A (110) film of HfRu (about 9 Å thick) was studied in vdW-DF-cx, where its computed electronic band gap equals 0.00 eV.
Within PBEsol, a neutral B-on-As antisite (site 4 of 5) in Ga3B2As5 (Cm) (30-atom cell) is found to have an avg. 1NN radial relaxation around the defect (+ outward, − inward) of -0.298 Å and a largest host-atom relaxation distance of 0.313 Å.
Within PBEsol, orthorhombic ruthenium diboride is found to have a cell parameter a of 2.850 Å, a cell parameter along the b axis of 4.625 Å, a unit-cell parameter c of 4.024 Å, a calculated density of 7.683 g/cm^3, a mean distance to the closest neighbouring atom of 1.928 Å and a minimum distance between any two atoms of 1.814 Å. Measurements on RuB2 (Pmmn) find a = 4.646, b = 2.866, c = 4.046 Å (orthorhombic, powder XRD, on the paper's own axes) and a density of 7.567 g/cm³ (X-ray).
An ultrathin sheet of 1T-hafnium(IV) sulfide (P-3m1) (4 monolayers) was studied in PBE+D3(BJ), where its harmonic mean of the directional hole effective masses equals 3.391 m_e.
An ultrathin sheet of WMoSe2Te2 (Cm) (1-layer) was studied in LDA, where its E_vac − E_VBM equals 5.16 eV.
Within HSEsol, TaNbO5 (Immm) is found to have a computed largest energy gap near the Fermi level of 3.118 eV and a computed energy separation between the highest filled and lowest empty states of 3.118 eV.
Y2GaN3 (R3) was studied in PBE (remark: doubtful: it includes the strain energy of another functional's geometry), where its E_form equals -1.25 eV per atom.
The (0001) surface of Sn (P63/mmc) (23.0 Å film, hydrogen-capped) was studied in PBE, where its slab thickness between the outermost non-H nuclei equals 20.04 Å and its d_min (non-H atoms only) equals 2.859 Å.